Calculated properties

When barium molybdenum oxide (Ba₃MoO₆) [R3̄] is calculated with r2SCAN+rVV10, the volume is 18 Å³/atom.

When the Mg-Au-Zn compound Mg₂AuZn₃ [R3̄m] is calculated with HSE06, the bulk modulus is 80 GPa.

We ran PBEsol on beryllium cadmium mercury telluride (BeCdHg₂Te₄) [P4̄2m] and found that its elastic Debye temperature is 170.2 K.

When Sr₂AlO₃H [I4mm] (+3% biaxial strain parallel to (110)) is calculated with r2SCAN, the lowest optical phonon at the zone centre (negative if imaginary) is 112.3 cm⁻¹, the mean electronic relative permittivity is 3.492 and the long-wavelength refractive index (mean over directions) is 1.869.

When CrB-type YGe (-3.6% [100] uniaxial strain) is calculated with r2SCAN, the lattice constant a is 4.126 Å, the lattice constant b is 10.79 Å, the lattice constant c is 4.034 Å, the density is 5.973 g/cm³, the mean distance to the nearest neighbour is 2.837 Å and the shortest distance from Ge to its first shell of neighbours is 2.733 Å. Measurements on YGe (Cmcm) find a = 4.262, b = 10.694, c = 3.941 Å (powder, diffraction, on the paper's own axes).

When Ti₃Sn₂S₅Se₅ [P3m1] is calculated with r2SCAN+rVV10, the density of states within about 0.4 eV of the Fermi level is 0.223 states/eV per atom.

When tungsten dichloride dioxide [Pmc2₁] (-2% biaxial strain parallel to (100)) is calculated with HSE06+BSE, the binding energy of the lowest direct exciton is 0.671 eV.

We ran HSE06 on InAlPSb [Pmm2] and found that its energy of formation is -0.3 eV/atom.

We ran PBEsol on strontium zirconium palladium oxide (Sr₂ZrPdO₆) [Fm3̄m] and found that its volume is 13 Å³/atom.

When Nowotny–Juza lithium zinc nitride is calculated with PBEsol0, the calculated smallest direct gap is 2.340 eV. Experimentally, it has a band gap of 1.91 eV (at an unstated temperature).

We ran r2SCAN on YZnGa [P63mc] (at 8 GPa) and found that its lowest optical phonon at the zone centre (negative if imaginary) is 129.0 cm⁻¹.

We ran PBEsol on beta-cristobalite silica [I4̄2d] and found that its elastic Debye temperature is 470.9 K. In the lab, SiO2 (α-quartz, P3121) shows a Debye temperature of 558 K (low-temperature limit).